DFT results

HSE06+D3(BJ) run on 1T-niobium(IV) telluride (space group P-3m1), two-dimensional crystal, 4-layer slab finished: calculated electronic band gap = 0.00 eV [experiment: bulk NbTe2 (C2/m): band gap = 0 eV (a metal, no gap)]
HSE06 run on rhombohedral CaCu2Si (space group R-3m), (10-10) face, film thickness 3.5 Å finished: calculated electronic band gap = 0.00 eV